| compound | symmetry | experiment | functional | remark | result |
|---|---|---|---|---|---|
| C<sub>12</sub>H<sub>2</sub>AgCl<sub>2</sub>N<sub>4</sub> | No. 13 | volume = 12.97 Å³/atom (110 K, diffraction) | r²SCAN+rVV10 | - | volume 12.5 Å³/atom |
| Ga<sub>4</sub>RhNi<sub>3</sub>Y<sub>2</sub> | No. 115 | - | r2SCAN | - | Re(ε) at 633 nm -6.5; Im(ε) at 633 nm 16 |
| C<sub>10</sub>H<sub>16</sub>N<sub>2</sub>O<sub>3</sub>S<sub>4</sub> | No. 15 | - | r²SCAN+rVV10 | - | nearest-neighbour H–O distance 0.99 Å; nearest-neighbour C–H distance 1.09 Å; nearest-neighbour C–N distance 1.35 Å; shortest C–C bond length 1.36 Å; nearest-neighbour C–S distance 1.67 Å |
| YbPbF<sub>7</sub> | No. 4 | - | r2SCAN | - | m<sub>e</sub>* along b 37 m_e |
| NpCdCsS<sub>3</sub> | No. 63 | - | r²SCAN+rVV10 | - | energy above the hull (EAH) 14 meV/atom; cohesive energy (E<sub>coh</sub>) 4.25 eV per atom; mass per unit volume 5.45 g cm⁻³; SOC-corrected formation energy -1.508 eV per atom |
| MnIn2Cl4 | Pbam | - | r²SCAN+U+rVV10 shifted to the HSE06 gap | - | refractive index at 589 nm for light polarized along a 2.29; b-axis refractive index at 589 nm 2.31; index of refraction for c-polarized light (589 nm) 2.59 |
| C<sub>30</sub>H<sub>30</sub>N<sub>2</sub>O<sub>16</sub>Y<sub>2</sub> | No. 2 | - | HSE06 | - | calculated E<sub>gap</sub> 4.39 eV |
| Rh<sub>3</sub>MnSr<sub>2</sub>Ge<sub>4</sub> | No. 115 | - | r2SCAN | - | compression modulus 96 GPa |
| BiRh2Se2 | P21/m | - | r2SCAN | - | Re(ε) at 633 nm 2.2; Im(ε) at 633 nm 20 |
| UOBr<sub>3</sub> (uranium oxytribromide) | No. 136 | - | HSE06 | - | calculated E<sub>gap</sub> 2.56 eV |
| Bi<sub>2</sub>GaLa | No. 191 | - | r²SCAN+rVV10 | - | color coordinate L* 77; redness (a*) 3; b* value 4; chroma in the CIE L*a*b* colour space 5 |
| Ga<sub>3</sub>RuBa | No. 221 | - | r2SCAN | - | barium 5p occupation number per atom 5.9; barycentre of the filled part of the Ba 5p band referenced to the Fermi energy -14.09 eV; ruthenium 4d occupation number per atom 7.5; barycentre of the filled part of the Ru 4d band referenced to the Fermi energy -3.06 eV; gallium 4s occupation number per atom 1.3; barycentre of the filled part of the Ga 4s band referenced to the Fermi energy -6.50 eV |
| PtRb<sub>2</sub>SeS | No. 44 | - | r²SCAN+rVV10 shifted to the HSE06 gap | - | calculated energy difference ΔE (absorption onset minus band gap) 0.70 eV; E<sub>onset</sub> (direct absorption, α = 10/μm) 3.32 eV; optical absorption coefficient for vertical transitions at a wavelength of 589 nm 0.00 per μm; maximum theoretical PV efficiency for a 0.5-micrometer-thick absorber (direct absorption only) 3.7 % |
| Zr<sub>2</sub>MgLa | No. 99 | - | r2SCAN | - | interband contribution to ε<sub>2</sub> at 0.5 eV 88; interband contribution to ε<sub>2</sub> at 0.75 eV 62; interband contribution to ε<sub>2</sub> at 1 eV 48; interband contribution to ε<sub>2</sub> at 1.25 eV 40; interband contribution to ε<sub>2</sub> at 1.5 eV 35; interband contribution to ε<sub>2</sub> at 2 eV 23 |
| AlGa<sub>6</sub>La<sub>2</sub> | No. 164 | - | r2SCAN | metallic, and in good metals electrons carry most of the heat | K/μ 1.56; longitudinal wave velocity 4.58 km s⁻¹; transverse elastic wave velocity v<sub>t</sub> 2.69 km s⁻¹; average elastic wave velocity v<sub>m</sub> 2.99 km s⁻¹; θ<sub>Debye</sub> 325 K; theoretical minimum κ<sub>L</sub> 0.74 W m-1 K-1 |
| BiSnAu<sub>2</sub> | No. 160 | - | r²SCAN+rVV10 | - | volume 24.3 Å³/atom |
| TaK<sub>2</sub>SbO<sub>6</sub> | No. 225 | - | r2SCAN | - | conduction-band density-of-states effective mass 0.76 m_e; N<sub>c</sub> at 300 K 1.6e+19 cm^-3; ΔE to next CB 1.08 eV; effective mass of holes 1.9 m_e; hole density-of-states effective mass 7.3 m_e; effective density of states in the valence band at 300 K 4.9e+20 cm^-3 |
| CrMnCoGe | F-43m | - | r2SCAN | - | color coordinate L* 77; redness (a*) -8; b* value 3; chroma in the CIE L*a*b* colour space 9 |
| Ba4Pd4Si3 | C2/c | - | r2SCAN | - | calculated E<sub>gap</sub> 0.00 eV |
| C<sub>12</sub>H<sub>8</sub>O<sub>4</sub>Pb | No. 15 | - | r²SCAN+rVV10 | - | hole effective mass at 9° from the normal to the bc plane 4.6 m_e; hole effective mass along b 10 m_e; hole effective mass m<sub>h</sub>* at 9° from [001] 13 m_e |
| NaN<sub>3</sub>H<sub>8</sub> | No. 20 | - | r²SCAN+rVV10 | - | ⟨V<sub>Bader</sub>⟩(Na) 9.0 Å^3; ⟨V<sub>Bader</sub>⟩(N) 18.2 Å^3; ⟨V<sub>Bader</sub>⟩(H) 3.8 Å^3 |
| HfNa<sub>4</sub>Te<sub>4</sub> | No. 121 | - | r²SCAN+rVV10 | - | calculated smallest direct gap including spin–orbit coupling (SOC) 2.41 eV |
| Mg<sub>4</sub>CaGe<sub>3</sub> | No. 123 | - | r2SCAN | - | interband contribution to ε<sub>2</sub> at 0.5 eV 2.4; interband contribution to ε<sub>2</sub> at 0.75 eV 1.9; interband contribution to ε<sub>2</sub> at 1 eV 2.4; interband contribution to ε<sub>2</sub> at 1.25 eV 4.2; interband contribution to ε<sub>2</sub> at 1.5 eV 7.3; interband contribution to ε<sub>2</sub> at 2 eV 17 |
| InCuAg<sub>2</sub>F<sub>6</sub> | No. 14 | - | r2SCAN | - | net spin moment 0.02 μB/atom |